Simulation summary

Y2Sc2InN5 (space group I4/mmm), (001) in-plane biaxial strain of +1% | SevenNet-l3i5 (machine-learned potential) | atomic volume: 13.5 Å³/atom
CdSnO3 (space group C2/m), (010) in-plane biaxial strain of -1% | SevenNet-l3i5 (machine-learned potential) | atomic volume: 14.3 Å³/atom
Al4PAs3 (space group P-43m), +2% uniaxial strain along [001] | PET-OMat-S (machine-learned potential) | atomic volume: 23.0 Å³/atom
YTaO4 (space group I-4m2), (001) in-plane biaxial strain of +2.4% | r2SCAN+rVV10 | atomic volume: 15.0 Å³/atom; vs measured: unstrained YTaO4 (P2/c): volume 12.21 Å³/atom (diffraction)
Na (space group Im-3m) | r²SCAN | atomic volume: 38.5 Å³/atom; vs measured: volume 39.49 Å³/atom (293 K, diffraction)
zinc-blende GaAs (space group F-43m), -1% uniaxial strain along [111] | GGA-PBEsol | atomic volume: 22.5 Å³/atom; vs measured: unstrained GaAs (F-43m): volume 22.59 Å³/atom (diffraction)
FePt2Cu (space group Pmmm), -1% [010] uniaxial strain | GGA-PBEsol | atomic volume: 13.5 Å³/atom
Li7Cu2N3 (space group R-3m) | MACE-MPA-0+D3(BJ) (machine-learned potential) | atomic volume: 10.5 Å³/atom
SnO2 (space group P3_221) | LDA | atomic volume: 14.7 Å³/atom; vs measured: SnO2 (P42/mnm): volume 11.92 Å³/atom (diffraction)
Al2NP (space group Amm2) | LDA | atomic volume: 15.6 Å³/atom
ordered TaW0.5Mo0.5S4 (space group Pmm2) | r2SCAN+D3(BJ) | atomic volume: 18.7 Å³/atom
Sc2InN3 (space group Immm), under 6 GPa pressure | PET-MAD-S 1.6 (machine-learned potential) | atomic volume: 11.4 Å³/atom
hexagonal Gd2O3 (space group P-3m1) | SevenNet-0 (machine-learned potential) | atomic volume: 14.5 Å³/atom; vs measured: Gd2O3 (Ia-3): volume 15.80 Å³/atom (293 K, diffraction)
Ni3Fe (space group I4/mmm) | CHGNet 0.3.0 (machine-learned potential) | atomic volume: 11.0 Å³/atom; vs measured: Ni3Fe (Pm-3m): volume 11.14 Å³/atom (diffraction)
rocksalt NbC, (111) in-plane biaxial strain of -1.5% | r²SCAN | atomic volume: 11.0 Å³/atom; vs measured: unstrained NbC (Fm-3m): volume 11.16 Å³/atom (diffraction)
SrCaPI (space group Pmm2) | LDA | atomic volume: 39.4 Å³/atom